Simulation summary

Within BEEF-vdW, ordered Hf1.75Zr0.25Al (Cm) is found to have a density of states within about 0.4 eV of the Fermi level of 0.712 states/eV per atom and an energy of mixing from Zr2Al and Hf2Al in the P-62m structure of 2.711 meV/atom. Within HSE, La3Pt6Cu2Au (C2/m) is found to have a volume of 18.8 Å³ per atom. CaTiO3 (R-3) was studied in r²SCAN, where its static permittivity equals 18.1. In experiments on CaTiO3 (perovskite, Pnma), the static permittivity is 165 (298 K). Within mTASK, ordered Mg1.5Hg0.5MnTe3 (P3m1) (remark: not the ground state) is found to have a largest spin moment on one atom of 4.635 μB. Within r2SCAN+D3(BJ)-ATM, Al6Si5 (R-3c) (-0.8% biaxial strain in the (0001) plane) is found to have a calculated band gap of 0.66 eV. Within r²SCAN, Ca2Ba3As4 (C2/m) is found to have a lowest optical phonon at the zone centre (negative if imaginary) of 45.68 cm⁻¹. 1T-HfS2 (at a pressure of 1 GPa) was studied in evGW0@r2SCAN, where its calculated smallest direct gap equals 3.157 eV. MnSbO2I (P2_1/m) was studied in GGA-PBEsol (remark: not the ground state), where its net moment equals 1.00 μB per atom. AlCa4As (P4/mmm) was studied in BEEF-vdW (remark: without LO-TO splitting), where its top optical phonon equals 228 cm⁻¹. ZrNb2C3 (Immm) was studied in r²SCAN, where its calculated band gap equals 0.00 eV. MgCd4O5 (I-4) (-2.25% uniaxial strain along [001], other dimensions held) was studied in MACE-MPA-0 (machine-learned potential) (remark: without LO-TO splitting), where its top optical phonon equals 496 cm⁻¹. HfTiMo2 (Fm-3m) was studied in r²SCAN, where its density of states within about 0.2 eV of the Fermi level equals 1.542 states/eV per atom, its mean Fermi velocity equals 4.416 10⁵ m/s, its Drude plasma energy (mean over directions) equals 7.894 eV and its resistivity times mean free path, ρλ (mean over directions) equals 4.487 10⁻¹⁶ Ω m². Within LDA (VWN), L10 PdMn is found to have a net moment of 0.00 μB per atom. ZrSrO3 (P2_1/m) was studied in r²SCAN, where its volume equals 18.7 Å³ per atom. Experimentally, ZrSrO3 (Pnma) has a volume of 13.79 Å³/atom (diffraction). ordered ZnS0.8Se0.2 (R3m) was studied in SevenNet-l3i5 (machine-learned potential) (remark: without LO-TO splitting), where its top optical phonon equals 310 cm⁻¹. Within GGA-PBEsol, Ga2CuLiSe2S2 (C2) (ε_biax = -1.2% in the (010) plane) is found to have an energy relative to the unstrained cell of 1.341 meV/atom and a mean in-plane stress, positive in tension of -0.893 GPa. Within PBEsol+D3(BJ), ordered SbSeBr0.5Cl0.5 (Cm) (remark: doubtful: it includes the strain energy of another functional's geometry) is found to have an energy of formation of -0.52 eV per atom. Within GGA-PBEsol, AgRb3Br2 (I4/mmm) is found to have a volume of 41.7 Å³ per atom. Ti3TaC2N2 (P3m1) was studied in r²SCAN, where its resistivity at 300 K equals 29.7 μΩ cm. SnFeCo2 (P4/mmm) was studied in GGA-PBEsol, where its volume equals 12.9 Å³ per atom. Within BLYP+U, PtNi3O6 (R3) is found to have a volume of 10.7 Å³ per atom. Al2ZnMo (I-4m2) was studied in PET-OMat-S (machine-learned potential), where its bulk modulus equals 135 GPa. Within r²SCAN, B2PAs (P-4m2) is found to have an energy of formation of -0.28 eV per atom. Within GGA-PBEsol, ordered In0.5Ga0.25Al0.25Sb0.75P0.25 (Cm) is found to have a shear modulus (Hill average) of 26.85 GPa, a Young's modulus (Hill average) of 68.71 GPa, a highest zone-centre vibration of the computed cell of 322.8 cm⁻¹, a Poisson's ratio (Hill average) of 0.279, a Vickers hardness (empirical estimate) of 4.054 GPa and a longitudinal speed of sound in a polycrystal of 4.136 km/s.